Computed values

| formula | space group | system | theory | remark | result | measured |
|---|---|---|---|---|---|---|
| hexagonal close-packed Nb | - | - | CHGNet 0.3.0 (machine-learned potential) | doubtful: it relaxed to a cell whose proportions differ from the given one's by over 8% | volume per atom 18.9 Å3/atom | Nb (Im-3m): volume 18.56 Å³/atom (diffraction) |
| Mg2CdZnO4 | P3m1 | at 1.5 GPa | LDA | - | unit-cell parameter a 3.273 angstrom; lattice parameter c 10.64 angstrom; theoretical density 4.888 g/cm³; average nearest-neighbour interatomic distance 1.964 angstrom; minimum first-shell coordination distance d_min of Zn 1.933 angstrom; maximum first-shell Zn–neighbour separation r_max 1.979 angstrom | - |
| HgZnS₂ | P2 | -1.2% uniaxial strain parallel to [001] | GGA-PBE | - | electron effective mass 0.13 m_e | - |
| NaBiGe₂P₄ | I4̄ | - | GGA-PBE | - | ΔE_f 0.01 eV/atom | - |
| KPtS₆I | P312 | - | MACE-MPA-0 (machine-learned potential) | - | C44 5.82 GPa | - |
| In₂TeP | Imma | at a pressure of 4 GPa | r2SCAN+D3(BJ) | - | maximum first-shell P–neighbour separation r_max 2.670 angstrom; volume change -9.602 % | - |
| hexagonal Ge2Sb2Te5 | P-3m1 | -0.5% uniaxial strain along [1-100] | PBE0@PBE | - | calculated lowest direct bandgap 1.013 eV | unstrained Ge2Sb2Te5 (hexagonal, P-3m1): optical gap 0.5 eV |
| Ta₂W₃CN₄ | P6̄m2 | (112̄0) biaxial strain, ε_∥ = +2%, ε_⊥ = 0 | r²SCAN | - | average nearest-neighbour interatomic distance 2.207 angstrom; minimum first-shell coordination distance d_min of Ta 2.235 angstrom; maximum first-shell Ta–neighbour separation r_max 2.371 angstrom | - |
| Pb₃HfTi₂O₉ | Cmmm | - | r²SCAN | - | maximum first-shell O–neighbour separation r_max 2.074 angstrom | - |
| PtNi4Zn5 | C2/m | +3% uniaxial strain along [100], other dimensions held | GGA-PBE | doubtful | D(E_F) 0.282 states/eV per atom | - |
| InGa5P3As3 | Pm | - | GW (G₀W₀@PBE) | - | calculated E_gap 1.40 eV | - |
| SnGe2Si3N8 | Pm | +3.6% biaxial strain in the (001) plane | PBE0@PBE | - | calculated E_gap 4.18 eV | - |